First-principles data

r2SCAN meta-GGA predicts that Sr2IrZn3 [Fmmm] has a wavelength at the reflectance minimum of 580 nm and a reflectance at the dip of 44 %. r2SCAN meta-GGA gives Sc5ZrRu4 [P4/mmm] a wavelength at the reflectance minimum of 450 nm and a reflectance at the dip of 41 %. r2SCAN meta-GGA predicts that MoPd5 [Cmmm] has a logarithmic volume derivative of the magnetic moment of 6.11 and an inverse volume compressibility of 198 GPa. HSE06 + spin-orbit coupling gives α-lead dioxide [Pbcn] an electron effective mass of 0.11 m0. r²SCAN+rVV10 gives Ba2PdBi2 [C2/m] an average Bader charge of Ba of 1.21 e, an average Bader charge of Pd of -0.75 e and an average Bader charge of Bi of -0.83 e. r2SCAN meta-GGA gives Ca2LaAlO [P4/mmm] an absorptance averaged over the solar spectrum in the opaque limit of 53 %, a daylight transmittance of a 10 nm film of 31 %, a hyperbolic window width of 0.00 eV and an average interband ε₂ between 800 and 2500 nm of 19. r2SCAN meta-GGA predicts that Zr2Pd9Ag [P4/mmm] has an E_form of -0.61 eV per atom. r2SCAN meta-GGA gives La2NiGe [Pnma] a principal component of the electric field gradient at the nickel site of 10.9 ×10²¹ V/m², an EFG asymmetry parameter η at the Ni site of 0.02, a Ni quadrupolar coupling constant C_Q (absolute value) of 42.9 MHz, a highest pure quadrupole resonance frequency of nickel of 21.4 MHz, a principal component of the electric field gradient at the germanium site of 2.47 ×10²¹ V/m² and an EFG asymmetry parameter η at the Ge site of 0.02. r²SCAN+U gives SrMnO3 [Pm-3m] a bulk modulus K of 189 GPa. As measured, SrMnO3 (4-layer polytype, P63/mmc) has a bulk modulus of 115.6 GPa (powder, synchrotron XRD in diamond anvil cell). r2SCAN meta-GGA predicts that Mo6PtGe [Pm-3] has a principal component of the electric field gradient at the molybdenum site of -4.92 ×10²¹ V/m², an EFG asymmetry parameter η at the Mo site of 0.26, a Mo quadrupolar coupling constant C_Q (absolute value) of 2.62 MHz, a highest pure quadrupole resonance frequency of molybdenum of 0.776 MHz, a principal component of the electric field gradient at the platinum site of 0.00 ×10²¹ V/m² and a principal component of the electric field gradient at the germanium site of 0.00 ×10²¹ V/m². r²SCAN+rVV10 gives Y4Te7 [P-42m] a principal component of the electric field gradient at the yttrium site of 2.67 ×10²¹ V/m² and an EFG asymmetry parameter η at the Y site of 0.30. r2SCAN meta-GGA predicts that BaCu6P4 [I4/mmm] has a computed band gap E_g of 0.00 eV.